DFT results

- CuGaS2 (copper gallium sulfide) in C2/m: SevenNet-0 (machine-learned potential) volume per atom 19.9 A^3/atom [measured: CuGaS2 (I-42d): volume 18.75 Å³/atom (diffraction)]
- Cd3SSeTe2Zn in Pm: SevenNet-l3i5 (machine-learned potential) volume per atom 30.2 A^3/atom
- Bi2Te3 in Pnma: rVV10 volume per atom 36.4 A^3/atom [measured: Bi2Te3 (R-3m): volume 33.95 Å³/atom (diffraction)]
- In3Ga3NP4As in P1: PET-OMAD-S (machine-learned potential) volume per atom 21.2 A^3/atom
- EuGe2Mg2 in Fmmm: PET-OMat-S (machine-learned potential) volume per atom 22.9 A^3/atom
- Pb6S3SeTe2 in C2: hybrid DFT (HSE06) volume per atom 29.7 A^3/atom
- Al4As2PSb in I-42m: SG4 volume per atom 23.5 A^3/atom
- Ti6C3O2 in C2/m: DFT (PBEsol) volume per atom 10.6 A^3/atom